First-principles data

HSE12 gives ordered Ba0.5Ca0.5Cu2Si2N (Cmmm) a DOS within ~0.4 eV of EF of 0.228 states/eV per atom and a highest Gamma-point phonon wavenumber of the calculated cell of 993.8 cm-1.

LDA predicts that CdGaBiTe2Se2 (C2) has a DOS within ~0.4 eV of EF of 0.293 states/eV per atom.

MS0 gives Ti4Bi2Sb5As (Amm2) a DOS within ~0.4 eV of EF of 0.424 states/eV per atom.

PBEsol+SOC predicts that CrSe (P63/mmc) has a DOS within ~0.4 eV of EF of 0.699 states/eV per atom, a maximum site-projected spin moment of 3.111 μ_B and a max. abs. orbital moment on a single atom of 0.007 μ_B. Measurements on it find an ordered moment of 2.9 μB (powder, for Cr, in the basal plane, neutron diffraction).